Computed values

- AgLiO$_{2}$ (I4$_{1}$22, no. 98): r2SCAN+rVV10 volume 11 Å³/atom
- InS$_{4}$Sc$_{2}$Tl (P$\bar{6}$m2, no. 187): r2SCAN+rVV10 volume 23 Å³/atom
- PdAuCd2 (Fm-3m): DFT (PBE) volume 18 Å³/atom
- Be$_{2}$F$_{7}$In (P2$_{1}$, no. 4): r2SCAN+rVV10 volume 14 Å³/atom
- Br$_{16}$Cd$_{3}$HgNa$_{8}$ (Pm, no. 6): r2SCAN+rVV10 volume 28 Å³/atom
- Be$_{2}$La$_{2}$O$_{7}$Sn (P$\bar{4}$2$_{1}$m, no. 113): DFT (r2SCAN) volume 13 Å³/atom
- In$_{2}$O$_{6}$Te (P312, no. 149): r2SCAN+rVV10 volume 12 Å³/atom
- S$_{4}$Tl$_{3}$V (I$\bar{4}$3m, no. 217): r2SCAN+rVV10 volume 26 Å³/atom; vs expt.: volume 26.41 Å³/atom (diffraction)
- Ca2Ag3TaO6 (C2/m): DFT (r2SCAN) volume 15 Å³/atom
- BaFH (P4$_{2}$/mmc, no. 131): DFT (r2SCAN) volume 20 Å³/atom
- cuprostibite (Cu$_{2}$Sb): DFT (PBE) volume 17 Å³/atom; vs expt.: volume 16.28 Å³/atom (diffraction)
- Ga$_{2}$La (P6/mmm, no. 191): DFT (r2SCAN) volume 24 Å³/atom; vs expt.: volume 23.71 Å³/atom (diffraction)
- scheelite ErVO4: DFT (r2SCAN) volume 11 Å³/atom; vs expt.: ErVO4 (I41/amd): volume 13.17 Å³/atom (diffraction)
- Sr3SiO5 (P4/ncc): DFT (r2SCAN) volume 14 Å³/atom; vs expt.: volume 14.32 Å³/atom (diffraction)
- GdK$_{3}$O$_{3}$ (C2/m, no. 12): DFT (r2SCAN) volume 22 Å³/atom
- PbCuI3 (R3m): r2SCAN+rVV10 volume 36 Å³/atom
- CuI$_{4}$La (I4$_{1}$/a, no. 88): DFT (r2SCAN) volume 36 Å³/atom
- BiCd$_{2}$O$_{6}$P (Cc, no. 9): DFT (r2SCAN) volume 14 Å³/atom
- YPd (Pm-3m): DFT (r2SCAN) volume 21 Å³/atom
- BaI$_{6}$Th (P$\bar{3}$1c, no. 163): r2SCAN+rVV10 volume 51 Å³/atom
- CsGe$_{4}$LaRh$_{4}$ (P4/nmm, no. 129): DFT (r2SCAN) volume 22 Å³/atom
- LiOs (P4/nmm, no. 129): DFT (PBE) volume 15 Å³/atom
- Rb4In2O3 (C2/m): optB86b-vdW volume 27 Å³/atom
- Sr(OH)I (Pnma): r2SCAN+rVV10 volume 22 Å³/atom